When GaIn2Sb3 (P3m1) is calculated with PBEsol (remark: doubtful), the electronic DOS in a window of about ±0.2 eV centered on the Fermi energy is 0.026 states/eV per atom.
When a sheet of 3R-NbS2 (R3m) (2 layers) is calculated with rev-vdW-DF2, the nearest-neighbor distance averaged over all atoms is 2.477 Å, the separation of the outermost nuclei along the surface normal is 9.185 Å and the avg. interlayer spacing is 6.049 Å.
When Zn2SeO (Cmmm) is calculated with HSE06@PBE, the theoretical electronic band gap is 1.10 eV.
When the V_Ru⁰ defect (next to 3 Pt and 9 Ru) in PtRu3 (Imm2) (36 atoms per supercell) is calculated with r2SCAN, the average outward displacement of the defect's nearest neighbors is -0.013 Å and the maximum atomic displacement in the host lattice is 0.057 Å.
When the WTaO4 (100) surface (Cmmm) (14.0 Å slab) is calculated with PBEsol, the nearest-neighbor distance averaged over all atoms is 1.974 Å, the separation of the film's two opposite outermost atomic planes is 13.58 Å and the minimum atomic pair distance r_min is 1.867 Å.
We ran PBE on the (11-20) surface of GeSi3 (P3m1) (5.8 Å film, hydrogen-capped) and found that its ionization potential (IP) is 5.16 eV.
We ran PBEsol on a slab model of the (001) surface of CrO2 (~7 Å thick, outermost O replaced by Se) and found that its magnetic moment is 0.68 μB per atom.
We ran r2SCAN on InB2AlP4 (Amm2) and found that its cell parameter a is 3.539 Å, its cell length b is 7.085 Å and its unit cell dimension c is 21.52 Å.
We ran PBE on the AlGa2P2Sb (11-20) surface (P3m1) (6.1 Å slab) and found that its nearest-neighbor distance averaged over all atoms is 2.417 Å, its separation of the film's two opposite outermost atomic planes is 5.021 Å and its minimum atomic pair distance r_min is 2.335 Å.
We ran PBE on the As_Te defect (next to 4 Bi and 2 Sb) in BiSbTe3 (Immm) (doped with 8.33% arsenic) (remark: doubtful: differences from other cells or methods may come from unequal k-meshes, smearings or other settings) and found that its electronic DOS in a window of about ±0.4 eV centered on the Fermi energy is 0.625 states/eV per atom.
When the V_In⁰ defect in InCdYO4 (R3m) (28 atoms per supercell) is calculated with LDA (remark: doubtful), the net spin magnetic moment per cell is 3 Bohr magnetons.
We ran PBE+D3(BJ) on a two-dimensional structure of GaInSe2 (P3m1) (3-layer-thick film) and found that its nearest-neighbor distance averaged over all atoms is 2.572 Å, its separation of the outermost nuclei along the surface normal is 21.43 Å and its avg. interlayer spacing is 8.152 Å.
When FeCoB (Pbcm) is calculated with PBE, the mean atomic volume is 8.9 A^3/atom.
When CoMoSi (F-43m) is calculated with PET-OMat-S (machine-learned potential), the heat of formation is -0.20 eV atom⁻¹.
We ran LDA on NiPtS2 (R3m) and found that its electronic DOS in a window of about ±0.2 eV centered on the Fermi energy is 0.551 states/eV per atom and its average band velocity magnitude at EF is 5.172 10⁵ m/s.
When the BiSrBaCl (110) surface (P4/mmm) (6.6 Å slab) is calculated with HSE06, the theoretical electronic band gap is 1.26 eV.
We ran HSE06@PBE on a two-dimensional structure of GeAsSe (Pnna) (2-layer-thick film) and found that its theoretical smallest valence-to-conduction band gap at the same k-point is 2.622 eV.
When Ga substituting for Ge in PtGeO3 (Cc) (25% Ga) is calculated with PBEsol, the cell parameter a is 3.955 Å, the cell length b is 12.14 Å, the unit cell dimension c is 5.183 Å, the average distance from the dopant site to its 5 nearest neighbors is 2.011 Å and the volume change per atom is -0.611 %.
We ran PBE on the Sn2PbSSe2 (10-10) surface (P-3m1) (14.5 Å slab) and found that its conduction band minimum below the vacuum level is 4.01 eV.
When the WTaSi4 (010) surface (Cmmm) (4.0 Å slab) is calculated with r2SCAN, the electronic DOS in a window of about ±0.2 eV centered on the Fermi energy is 0.974 states/eV per atom.
We ran PBE+D3 on the Zn_Ga defect (site 3 of 4) in Ga4Se3S (P3m1) (on 1 of 16 sublattice sites) (remark: doubtful) and found that its net spin magnetic moment per cell is 0.500 Bohr magnetons and its largest atomic spin magnetic moment is 0.027 Bohr magnetons.
We ran r2SCAN on NbTaO4 (Pmmm) and found that its heat of formation is -2.82 eV atom⁻¹.
We ran PBEsol on the (10-10) surface of In2AlP3 (P-3m1) (9.8 Å film) and found that its vacuum work function is 4.52 eV.
We ran PBE+D3(BJ) on Bi substituting for Se (site 3 of 6) in Pt4SSe6Te (P3m1) (1 in 24) and found that its substitution energy is 0.35 eV.
When Al2NP (R-3m) is calculated with PBEsol, the electronic DOS in a window of about ±0.4 eV centered on the Fermi energy is 0.197 states/eV per atom.
We ran PBE0@PBE on a two-dimensional structure of Bi2Sb2SeSTe4 (Cm) (3-layer-thick film) (remark: doubtful) and found that its ionization potential (IP) is 5.95 eV.
We ran r2SCAN+rVV10 on a two-dimensional structure of SnPbO2 (P4/nmm) (4-layer-thick film) and found that its conduction band minimum below the vacuum level is 2.51 eV.
When the Cu_Zn defect (site 2 of 2) in Zn3CdO4 (Amm2) (doped with 16.7% copper) is calculated with HSEsol, the theoretical largest spacing between adjacent energy levels near the Fermi level is 1.639 eV, the theoretical occupied-unoccupied gap is 1.639 eV, the net spin magnetic moment per cell is 1 Bohr magnetons and the largest atomic spin magnetic moment is 0.778 Bohr magnetons. Experimentally, Zn3CdO4 (alloy, P63mc) has a band gap of 2.46 eV (film, near-band-edge luminescence).
We ran PBEsol on the V_O⁰ defect (site 3 of 8) in Ti2WNbO8 (Pm) (24 atoms per supercell) and found that its electronic DOS in a window of about ±0.4 eV centered on the Fermi energy is 0.400 states/eV per atom.
We ran LDA on gamma-TaNO (remark: doubtful: it includes the strain energy of another functional's geometry) and found that its heat of formation is -2.41 eV atom⁻¹.
We ran PBE+D4 on Rb (P1) and found that its electronic DOS in a window of about ±0.4 eV centered on the Fermi energy is 0.894 states/eV per atom.
We ran r2SCAN on In2ZnS4 (I-4) and found that its cell parameter a is 5.497 Å and its unit cell dimension c is 11.20 Å.